Calculated properties

When Al5 N6 Sc1 in No. 146 is calculated with PET-OMAD-S (machine-learned potential), the atomic volume is 11.0 Å³ per atom.
We ran rev-vdW-DF2 on Mo5S4Se6 in P-3m1 and found that its atomic volume is 19.3 Å³ per atom.
When Cs1 S2 in No. 139 is calculated with DFT-PBE, the atomic volume is 37.3 Å³ per atom.
When 1T-titanium(IV) telluride (+1% isotropic strain within the (0001) plane) is calculated with PBE+D3(BJ), the atomic volume is 25.5 Å³ per atom. As measured, unstrained TiTe2 (P-3m1) has a volume of 26.76 Å³/atom (diffraction).
When Al3 Ni5 in No. 65 is calculated with EAM (force field), the atomic volume is 11.2 Å³ per atom.
When β-titanium (pressure: 3 GPa) is calculated with PET-OMAD-S (machine-learned potential), the atomic volume is 16.0 Å³ per atom. Measurements on Ti (Im-3m) at ambient pressure find a volume of 17.68 Å³/atom (298 K, diffraction).
When Au1 Ga1 Sc1 in No. 186 (-1.6% isotropic strain within the (0001) plane) is calculated with PET-MAD-S 1.6 (machine-learned potential), the atomic volume is 18.3 Å³ per atom.
When Ga2 N1 P1 in No. 160 is calculated with DFT-PBEsol, the atomic volume is 15.5 Å³ per atom.
We ran DFT-PBE on C1 Cr1 N1 Ru1 in No. 160 (pressure: 5 GPa) and found that its atomic volume is 9.5 Å³ per atom.
We ran PET-MAD-S 1.6 (machine-learned potential) on SiSn in Ama2 and found that its atomic volume is 27.2 Å³ per atom.
When Ge1 Pt1 Zr1 in No. 216 is calculated with DFT-PBE, the atomic volume is 20.0 Å³ per atom. Experiment gives Ge1 Pt1 Zr1 (Pnma) a volume of 16.91 Å³/atom (295 K, diffraction).
When Cd1 Hg1 S2 in No. 115 is calculated with r2SCAN+D3(BJ), the atomic volume is 25.4 Å³ per atom.
When La2 Li2 S10 Ti3 in No. 139 (pressure: 4 GPa) is calculated with DFT-PBEsol, the atomic volume is 17.9 Å³ per atom.
We ran DFT-PBE on MoP in P-6m2 (-0.5% biaxial strain in the (0001) plane) and found that its atomic volume is 14.5 Å³ per atom. In the lab, unstrained MoP (P-6m2) shows a volume of 14.35 Å³/atom (diffraction).
When Co1 Ga4 Mg1 in No. 140 is calculated with DFT-PBE, the atomic volume is 16.8 Å³ per atom.
When O4 Ti1 Zr1 in No. 115 is calculated with DFT-PBE, the atomic volume is 10.9 Å³ per atom.
We ran PET-OMat-S (machine-learned potential) on MnO (manganese monoxide) in No. 166 (uniaxial strain ∥ [11-20]: +1%) and found that its atomic volume is 11.5 Å³ per atom. Measurements on unstrained MnO (Fm-3m) find a volume of 10.97 Å³/atom (diffraction).
When Hf1 O8 Si1 Sn2 in No. 65 is calculated with MACE-MPA-0 (machine-learned potential), the atomic volume is 11.4 Å³ per atom.
We ran DFT-PBEsol on As1 In5 P4 in No. 82 and found that its atomic volume is 25.9 Å³ per atom.
When HfZrGe2O8 in Pmmm (+2% biaxial strain in the (001) plane) is calculated with DFT-PBE, the atomic volume is 11.9 Å³ per atom.
We ran SevenNet-0 (machine-learned potential) on Sc2InAlO6 in P-6m2 and found that its atomic volume is 12.0 Å³ per atom.
When Cd1 Mg1 O6 Sn2 in No. 146 (pressure: 4 GPa) is calculated with DFT-PBE, the atomic volume is 12.2 Å³ per atom.
We ran PET-MAD-S 1.6 (machine-learned potential) on Ga1 N2 Sc1 in No. 166 and found that its atomic volume is 10.3 Å³ per atom.
When Hf1 N6 Zr5 in No. 12 is calculated with DFT-PBEsol, the atomic volume is 11.7 Å³ per atom.
We ran PET-OMat-S (machine-learned potential) on Si3 Sn1 in No. 156 (pressure: 1 GPa) and found that its atomic volume is 23.6 Å³ per atom.
We ran PET-OMat-S (machine-learned potential) on PdNi3GeSi3 in Pm (-2.25% biaxial strain in the (100) plane) and found that its atomic volume is 13.0 Å³ per atom.
When Al3GaO6 in Cm (+4.5% biaxial strain in the (010) plane) is calculated with DFT-r2SCAN, the atomic volume is 10.4 Å³ per atom.
When Ga4SbAs2P in P-42m (+1% biaxial strain in the (001) plane) is calculated with DFT-PBEsol, the atomic volume is 23.9 Å³ per atom.
When Cl3 P1 Y2 in No. 123 (uniaxial strain ∥ [110]: +3%) is calculated with PET-MAD-S 1.6 (machine-learned potential), the atomic volume is 27.6 Å³ per atom.
We ran DFT (LDA) on Pt1 Se4 Sn1 in No. 11 and found that its atomic volume is 22.5 Å³ per atom.
We ran SevenNet-0 (machine-learned potential) on Bi1 Hf2 K1 O6 in No. 25 (uniaxial strain ∥ [010]: -3%) and found that its atomic volume is 14.3 Å³ per atom.
When B-phase vanadium(IV) oxide (-1% isotropic strain within the (100) plane) is calculated with MACE-MPA-0 (machine-learned potential), the atomic volume is 11.9 Å³ per atom. In experiments on unstrained VO2 (C2/m), the volume is 11.42 Å³/atom (diffraction).